Within PBEsol, Mn6 Sn6 Zr1 [P6/mmm] is found to have a length of lattice vector a of 5.322 Å and a cell parameter along the c axis of 8.823 Å. As measured, Mn6 Sn6 Zr1 (P6/mmm) has a = 5.462, c = 8.992 Å (300 K, neutron powder diffraction).

Within r²SCAN+D3(BJ), an arsenic dopant on a selenium site (AsSe) (site 1 of 3) in Mo1 Se3 Te1 W1 [P-3m1] (1 in 24) is found to have a length of lattice vector a of 3.364 Å, a cell parameter along the c axis of 26.42 Å, a ⟨d_NN⟩ (dopant site, 3-fold coordination) of 2.520 Å and a per-atom volume change ΔV/V_0 of -0.464 %.

Within r²SCAN, Al3 As1 In1 Sb3 [Amm2] is found to have a length of lattice vector a of 4.360 Å, a b of 8.681 Å and a cell parameter along the c axis of 12.30 Å.

Within r²SCAN, Ag1 Pd1 Zn2 [Fm-3m] is found to have a length of lattice vector a of 6.166 Å, a mass density of 9.775 g/cc, a mean nearest-neighbor separation of 2.670 Å and a minimum interatomic distance of 2.670 Å.